First-principles data

[HSE06@PBE] ordered InSe0.5S0.5, 2D form (remark: doubtful): electron affinity = 4.5 eV
[GGA-PBE] As2GeZn [R3m]: average volume per atom = 24 Å³ per atom; vs experiment: As2GeZn (I-42d): volume 22.40 Å³/atom (diffraction)
[HSE] ordered WTe0.5Se1.5, 2D form: theoretical direct band gap = 1.918 eV
[HSE06@PBE] O3PbZr [P4mm]: theoretical band gap = 3.2 eV
[PET-MAD-S 1.6 (machine-learned potential)] Al6AsN5 [P3m1]: formation enthalpy = -1.3 eV/atom
[GGA-PBE] Nb2WMoO8 [C2/m], +1.6% biaxial strain in the (100) plane: mean density of states in a window of roughly ±0.4 eV centred on E_F = 0.462 states/eV per atom, near-E_F spin polarization = -4.72 %, largest local spin magnetic moment μ_spin = 0.655 Bohr magnetons, E_strain = 4.477 meV per atom, mean in-plane stress (negative in compression) = 3.829 GPa
[PW91] HfMo2Si4Ti [Pmm2] (remark: doubtful: it includes the strain energy of another functional's geometry): formation enthalpy = -0.3 eV/atom
[HSE06@PBE] ordered Ga1.5Al0.5O3 [Cm], +1.6% biaxial strain in (001), no Poisson relaxation: theoretical band gap = 4.3 eV; vs experiment: Ga1.5Al0.5O3 (alloy, monoclinic beta, C2/m): band gap 5.15 eV (film, XPS energy loss onset)
[r²SCAN] Hf2Ti3N5 [Immm], +1.6% biaxial strain in the (001) plane: theoretical band gap = 0.0 eV
[PET-OMat-S (machine-learned potential)] Al2MnPt4Ru [R-3m]: formation enthalpy = -0.5 eV/atom
[PBE+D3(BJ)] NbReS2Te2 [P-6m2]: D_calc = 8.347 g/cc, average nearest-neighbor distance ⟨d_NN⟩ = 2.587 Å, cell length a = 3.336 Å, lattice parameter c = 12.36 Å, average nearest-neighbor distance at the 6-coordinate Nb site = 2.472 Å
[WC] B2 MnPd (remark: not the ground state): mean density of states in a window of roughly ±0.2 eV centred on E_F = 0.568 states/eV per atom, near-E_F spin polarization = -51.90 %, largest local spin magnetic moment μ_spin = 3.962 Bohr magnetons; vs experiment: MnPd (P4/mmm): ordered moment 4.4 μB (for Mn, neutron diffraction)
[r²SCAN] HfMo2O8Zr [P2/m]: largest local spin magnetic moment μ_spin = 1.279 Bohr magnetons
[DFT-LDA] Cd6S3Se2Te [Cm], -0.5% uniaxial strain parallel to [100]: theoretical band gap = 0.2 eV
[GGA-PBEsol] PtNiCu2 [Cm] (remark: doubtful): near-E_F spin polarization = -20.95 %
[PET-OMAD-S+D3(BJ) (machine-learned potential)] Li2MoO6Ti [R3], under biaxial strain of -3% in the (11-20) plane: E_strain = 14.83 meV per atom, mean in-plane stress (negative in compression) = -8.489 GPa
[DFT-LDA] L12 GeNi3 (remark: doubtful): mean density of states in a window of roughly ±0.2 eV centred on E_F = 0.463 states/eV per atom
[GGA-PBEsol] Co2AgPd [P2/m], +0.5% uniaxial strain along [001]: first-shell Ag bond distance (max.) = 2.666 Å, strain averaged over the two transverse directions = -0.160 %
[MACE-MPA-0 (machine-learned potential)] Mn2O6TiZr [R3]: G_H = 48.96 GPa, VRH-averaged elastic modulus E = 132.4 GPa, elastic stiffness constant C11 = 254.7 GPa, elastic stiffness constant C12 = 139.1 GPa, elastic stiffness constant C13 = 96.90 GPa, elastic stiffness constant C33 = 196.8 GPa
[HSE] CdI2-type HfS2, under biaxial strain of +1.5% in the (0001) plane: theoretical band gap = 1.8 eV; vs experiment: unstrained HfS2 (1T layered, P-3m1): band gap 2.0 eV
[WC] ordered Mg0.25Zn0.75O [P3m1], under biaxial strain of +0.8% in the (0001) plane: theoretical band gap = 1.1 eV; vs experiment: Mg0.25Zn0.75O (alloy, wurtzite, P63mc): band gap 3.8 eV (film, 300 K, optical absorption)
[B3LYP] CdMgSSe [P3m1], under biaxial strain of +0.5% in the (11-20) plane: theoretical direct band gap = 2.553 eV
[GGA-PBEsol] PbSSeZn [P3m1], lattice parameters set to PbCdSSe values: hole effective mass (harmonic mean over directions) = 0.635 m₀
[PET-MAD-S 1.6 (machine-learned potential)] vacancy-ordered double perovskite Cl6Cs2Te, -1.6% uniaxial strain parallel to [110]: average volume per atom = 32 Å³ per atom; vs experiment: unstrained Cl6Cs2Te (Fm-3m): volume 31.69 Å³/atom (diffraction)
[PBE+D3(BJ)] ordered W0.5Mo0.5O2 [P-6m2], under biaxial strain of -1% in the (0001) plane (remark: without LO-TO splitting): highest optical phonon frequency at Γ = 734 cm⁻¹
[rSCAN] Ga2LaO6Y [P4/mmm], 12 GPa: m_e* = 0.54 m₀
[GGA-PBE] 1T-PdTe2, under biaxial strain of +2.4% in the (0001) plane: mean density of states in a window of roughly ±0.2 eV centred on E_F = 0.485 states/eV per atom, Fermi-surface average of v_F = 6.046 10⁵ m/s, E_strain = 10.32 meV per atom, mean in-plane stress (negative in compression) = 2.596 GPa
[GGA-PBE] AlCoHf [Amm2]: cell length a = 8.071 Å, b = 5.151 Å, lattice parameter c = 8.772 Å
[DFT-LDA] Au3Bi2Sn2 [Cm], 9 GPa: mean density of states in a window of roughly ±0.2 eV centred on E_F = 0.372 states/eV per atom
[LAK] AlInN3Sc [C2/m] (remark: doubtful: it includes the strain energy of another functional's geometry): formation enthalpy = -0.9 eV/atom
[GGA-PBE] HfO6Zr2 [C2], -2.4% uniaxial strain parallel to [100]: E_strain = 1.703 meV per atom, uniaxial stress (tension positive) = -0.873 GPa
[DFT-LDA] Al2As3Ga [P3m1], +1.6% uniaxial strain parallel to [1-100]: theoretical band gap = 1.0 eV